Computed values

SnSi2C3 [#156]
functional: PBE
remark: without LO-TO splitting
highest optical phonon frequency at Γ: 866 cm^-1

Ba2In2O5 [#139]
functional: MACE-MPA-0 (machine-learned potential)
atomic volume: 17.9 Å³/atom
experimental value: Ba2In2O5 (Ima2): volume 16.97 Å³/atom (diffraction)

rock-salt NaI, (001) biaxial strain, ε = +1.2%
functional: PBEsol
calculated electronic band gap: 3.55 eV
experimental value: unstrained NaI (Fm-3m): band gap 5.9 eV (300 K, Tl-activated scintillator)

TaZn2 [#227], using the HfZn2 cell parameters
functional: PET-OMat-S (machine-learned potential)
bulk modulus K: 103 GPa

Ni [#225]
functional: AM05
average DOS within approximately ±0.2 eV of the Fermi level: 1.631 states/eV per atom
average electron speed at the Fermi level: 2.936 10⁵ m/s
degree of spin polarisation around E_F: -79.26 %
highest spin moment of any atom: 0.660 μB
experimental value: ordered moment 0.62 μB (for Ni, neutron scattering)

hexagonal WC [#187]
functional: r2SCAN
remark: doubtful: it includes the strain energy of another functional's geometry
formation enthalpy: -0.24 eV atom⁻¹
experimental value: formation enthalpy -41 kJ/mol (298 K)

Ti4TaNb2Al9 [#47]
functional: PET-OMat-S (machine-learned potential)
formation enthalpy: -0.34 eV atom⁻¹

HfGeO4 [I-4m2], on the lattice of HfTiO4
functional: LDA
calculated smallest valence-to-conduction band gap at the same k-point: 2.757 eV

Sc3GaN4 [#166]
functional: PET-MAD-S 1.6 (machine-learned potential)
atomic volume: 10.8 Å³/atom

Ta2O5 [#25], (001)-plane biaxial strain: +3%, cell clamped out of plane
functional: PBEsol
mean nearest-neighbor separation: 1.965 Å
smallest first-neighbour distance of tantalum: 1.929 Å
longest Ta bond length in the first coordination shell: 2.582 Å

AgBiO2 [#166]
functional: r2SCAN
harmonic average of the effective mass of holes over crystal directions: 1.497 m0

HfZrO4 [R-3m], at 4.5 GPa
functional: r2SCAN
lowest zone-centre optic mode frequency (negative when imaginary): 113.4 cm^-1

LuNbSe6 [#6]
functional: PBE+D3(BJ)
lattice parameter a: 5.284 Å
lattice parameter b: 3.571 Å
lattice parameter c: 9.479 Å
ρ: 6.922 g/cm^3
mean nearest-neighbor separation: 2.597 Å
lattice parameter β (conventional cell): 95.78 deg

Pb2SnSe3 [P-3m1]
functional: PBE
remark: without LO-TO splitting
highest optical phonon frequency at Γ: 147 cm^-1

Al2SeS [P-6m2], +1.6% biaxial strain in the (0001) plane
functional: GW (G₀W₀@PBE)
calculated smallest valence-to-conduction band gap at the same k-point: 3.210 eV

MnAgAl2 [#123]
functional: MACE-MPA-0 (machine-learned potential)
C44: 48.42 GPa
polycrystalline Poisson's ratio ν (Hill average): 0.323
longitudinal sound speed in the polycrystalline material: 5.283 km/s
v_t (polycrystal): 2.704 km/s
Debye characteristic temperature from elastic data: 367.9 K